trigonal ordered W0.75Mo0.25Fe2 (space group P3m1) was studied in EAM (force field), where its shear modulus (Hill average) equals 97.95 GPa, its Young's modulus (Hill average) equals 258.8 GPa, its elastic constant C11 equals 386.0 GPa, its elastic constant C12 equals 172.5 GPa, its elastic constant C13 equals 168.5 GPa and its elastic constant C33 equals 378.4 GPa.
As measured, ZnS (P63mc) has a shear modulus of 33.3 GPa (single crystal), a Young's modulus of 87.3 GPa (single crystal), a C11 of 124 GPa (wurtzite (2H), single crystal, 298 K), a C12 of 66.3 GPa and a C13 of 50.9 GPa. Within PBEsol+D3(BJ), wurtzite ZnS (space group P63mc) is found to have a shear modulus (Hill average) of 29.58 GPa, a Young's modulus (Hill average) of 80.05 GPa, an elastic constant C11 of 126.8 GPa, an elastic constant C12 of 72.89 GPa and an elastic constant C13 of 64.08 GPa.
Within PET-OMAD-S (machine-learned potential), PbCdSe2 (space group R-3m) is found to have a shear modulus (Hill average) of 23.77 GPa, a Young's modulus (Hill average) of 62.61 GPa, an elastic constant C11 of 84.78 GPa, an elastic constant C12 of 40.99 GPa, an elastic constant C13 of 43.39 GPa and an elastic constant C33 of 88.37 GPa.
Within PET-OMat-S (machine-learned potential), trigonal InCuSnBi (space group P3m1) is found to have a shear modulus (Hill average) of 8.88 GPa, a Young's modulus (Hill average) of 24.75 GPa, an elastic constant C11 of 56.76 GPa, an elastic constant C12 of 36.50 GPa, an elastic constant C13 of 35.61 GPa and an elastic constant C33 of 36.55 GPa.
Within MACE-MPA-0 (machine-learned potential), rhombohedral AgCuAl3 (space group R3m) is found to have a shear modulus (Hill average) of 28.85 GPa, a Young's modulus (Hill average) of 77.96 GPa, an elastic constant C11 of 120.5 GPa, an elastic constant C12 of 70.31 GPa, an elastic constant C13 of 67.55 GPa and an elastic constant C33 of 135.2 GPa.
orthorhombic HfIrSi2 (space group Pmn2_1) was studied in PET-MAD-S 1.6 (machine-learned potential), where its shear modulus (Hill average) equals 63.15 GPa and its Young's modulus (Hill average) equals 168.7 GPa.
Within PET-MAD-S 1.6 (machine-learned potential), trigonal PbCa2F6 (space group P-3m1) is found to have a shear modulus (Hill average) of 33.12 GPa, a Young's modulus (Hill average) of 87.18 GPa, an elastic constant C11 of 117.6 GPa, an elastic constant C12 of 57.40 GPa, an elastic constant C13 of 58.57 GPa and an elastic constant C33 of 126.9 GPa.
Within PET-OMAD-S (machine-learned potential), trigonal ordered In0.5Ga0.5Sb (space group P3m1) is found to have a shear modulus (Hill average) of 21.16 GPa, a Young's modulus (Hill average) of 54.66 GPa, an elastic constant C11 of 71.48 GPa, an elastic constant C12 of 31.99 GPa, an elastic constant C13 of 24.28 GPa and an elastic constant C33 of 89.90 GPa.
trigonal ordered In0.25Ga0.75Se (space group P3m1) was studied in PET-OMat-S+D3(BJ) (machine-learned potential), where its shear modulus (Hill average) equals 18.31 GPa, its Young's modulus (Hill average) equals 45.91 GPa, its elastic constant C11 equals 83.23 GPa, its elastic constant C12 equals 25.64 GPa, its elastic constant C13 equals 11.89 GPa and its elastic constant C33 equals 38.84 GPa.
Within EAM (force field), trigonal PdFe (space group P-3m1) is found to have a shear modulus (Hill average) of 47.08 GPa, a Young's modulus (Hill average) of 127.7 GPa, an elastic constant C11 of 237.2 GPa, an elastic constant C12 of 145.5 GPa, an elastic constant C13 of 90.85 GPa and an elastic constant C33 of 215.8 GPa.
Hf2Si2SeS (space group P4mm) was studied in MACE-MPA-0 (machine-learned potential), where its shear modulus (Hill average) equals 90.28 GPa, its Young's modulus (Hill average) equals 220.1 GPa, its elastic constant C11 equals 258.0 GPa, its elastic constant C12 equals 106.5 GPa, its elastic constant C13 equals 76.16 GPa and its elastic constant C33 equals 173.5 GPa.
Experimentally, Al (Fm-3m) has a shear modulus of 26 GPa (bulk), a Young's modulus of 68.9 GPa (wire), a C11 of 108.2 GPa (fcc, single crystal, 298 K), a C12 of 62 GPa (fcc) and a C44 of 28.21 GPa (cubic, single crystal). Within EAM (force field), α-aluminum is found to have a shear modulus (Hill average) of 25.65 GPa, a Young's modulus (Hill average) of 69.06 GPa, an elastic constant C11 of 104.6 GPa, an elastic constant C12 of 59.97 GPa and an elastic constant C44 of 28.16 GPa.
Measurements on Ga2O3 (R-3c) find a Young's modulus of 283.4 GPa (film, (0001) face, nanoindentation). Measurements on Ga2O3 (β, C2/m) find a shear modulus of 88 GPa (298 K, Voigt average of measured single-crystal stiffnesses). Within r²SCAN, alpha-gallium(III) oxide is found to have a shear modulus (Hill average) of 103.8 GPa, a Young's modulus (Hill average) of 271.3 GPa, an elastic constant C11 of 412.0 GPa, an elastic constant C12 of 186.6 GPa and an elastic constant C13 of 137.3 GPa.
rhombohedral ordered NaCl0.5Br0.5 (space group R-3m) was studied in GGA-PBEsol, where its shear modulus (Hill average) equals 13.50 GPa, its Young's modulus (Hill average) equals 34.08 GPa, its elastic constant C11 equals 40.98 GPa, its elastic constant C12 equals 13.71 GPa and its elastic constant C13 equals 17.21 GPa.
Within GFN1-xTB (tight binding), cubic ordered Sn0.5Ge0.5 (space group F-43m) is found to have a shear modulus (Hill average) of 22.66 GPa, a Young's modulus (Hill average) of 60.91 GPa, an elastic constant C11 of 86.39 GPa, an elastic constant C12 of 54.31 GPa and an elastic constant C44 of 28.57 GPa.
hexagonal WSiC2 (space group P6_3mc) was studied in PET-OMat-S (machine-learned potential), where its shear modulus (Hill average) equals 88.16 GPa, its Young's modulus (Hill average) equals 232.8 GPa, its elastic constant C11 equals 346.1 GPa, its elastic constant C12 equals 200.7 GPa, its elastic constant C13 equals 91.91 GPa and its elastic constant C33 equals 480.7 GPa.
Within GGA-PBE, orthorhombic In2GaPSb2 (space group Imm2) (remark: doubtful) is found to have a shear modulus (Hill average) of 24.47 GPa, a Young's modulus (Hill average) of 62.02 GPa, a Poisson's ratio (Hill average) of 0.267, a Vickers hardness (empirical estimate) of 3.696 GPa, a longitudinal speed of sound in a polycrystal of 3.855 km/s and a transverse speed of sound in a polycrystal of 2.173 km/s.
cubic ordered Sn0.5Si0.5O2 (space group F-43m) was studied in MACE-MPA-0+D3(BJ) (machine-learned potential), where its shear modulus (Hill average) equals 24.69 GPa, its Young's modulus (Hill average) equals 68.58 GPa, its elastic constant C11 equals 118.5 GPa, its elastic constant C12 equals 95.19 GPa, its elastic constant C44 equals 40.62 GPa and its Poisson's ratio (Hill average) equals 0.389.
monoclinic ordered Si0.5Ge0.5 (space group Cm) was studied in Tersoff (force field), where its shear modulus (Hill average) equals 56.06 GPa and its Young's modulus (Hill average) equals 138.2 GPa.
Within PET-MAD-S 1.6+D3(BJ) (machine-learned potential), GaAl7P8 (space group R3m) is found to have a shear modulus (Hill average) of 48.37 GPa, a Young's modulus (Hill average) of 121.4 GPa, an elastic constant C11 of 156.8 GPa, an elastic constant C12 of 50.46 GPa, an elastic constant C13 of 40.09 GPa and an elastic constant C33 of 167.1 GPa.
trigonal SnTi2S6 (space group P-3m1) was studied in PBE+D3(BJ), where its shear modulus (Hill average) equals 28.18 GPa, its Young's modulus (Hill average) equals 68.80 GPa, its elastic constant C11 equals 142.9 GPa, its elastic constant C12 equals 31.53 GPa, its elastic constant C13 equals 11.67 GPa and its elastic constant C33 equals 42.27 GPa.
Within PET-MAD-S 1.6 (machine-learned potential), tetragonal NaAgClI (space group P4/mmm) is found to have a shear modulus (Hill average) of 12.39 GPa, a Young's modulus (Hill average) of 32.74 GPa, an elastic constant C11 of 57.35 GPa, an elastic constant C12 of 30.83 GPa, an elastic constant C13 of 14.24 GPa and an elastic constant C33 of 46.98 GPa.
Within PET-OMat-S (machine-learned potential), monoclinic Ta3NiSi4 (space group Pm) is found to have a shear modulus (Hill average) of 65.10 GPa, a Young's modulus (Hill average) of 173.9 GPa, a Poisson's ratio (Hill average) of 0.335, a longitudinal speed of sound in a polycrystal of 5.109 km/s, a transverse speed of sound in a polycrystal of 2.543 km/s and an elastic Debye temperature of 346.6 K.
Within PET-MAD-S 1.6 (machine-learned potential), rhombohedral ordered Ta0.75Nb0.25C (space group R-3m) is found to have a shear modulus (Hill average) of 134.6 GPa, a Young's modulus (Hill average) of 341.1 GPa, an elastic constant C11 of 417.3 GPa, an elastic constant C12 of 130.3 GPa, an elastic constant C13 of 187.1 GPa and an elastic constant C33 of 354.7 GPa.